Computed values

formula, symmetry, case, measured, theory, remark, result
TiWAs2, Pmc21, -, -, PBEsol, -, heat of formation -0.51 eV per atom
Ni3Ga, Fm-3m, -, -, r²SCAN, doubtful, electronic density of states near the Fermi level (within about 0.2 eV) 0.742 states/eV per atom
Hf9Ta2NbO3, P-3m1, -, -, r²SCAN, -, volume per atom 17.4 A^3/atom
Sn2H4O2SSe, Pc, -, -, DSH, -, calculated band gap 3.98 eV
Pb5ZnSe6, C2/m, +3% uniaxial strain along [001], -, r2SCAN+rVV10, -, calculated band gap 0.80 eV
alpha-Li3N, -, (0001)-plane biaxial strain: +1%, "unstrained Li3N (P6/mmm): static permittivity 10.5 (in the basal plane, infrared reflectivity)", AM05, doubtful, static dielectric constant ε_0 11.5
SnAsO4F, C2/m, -, -, r²SCAN, -, heat of formation -1.72 eV per atom
wurtzite HgSe, P63mc, -, HgSe (F-43m): volume 28.15 Å³/atom (diffraction), OFR2, -, volume per atom 29.2 A^3/atom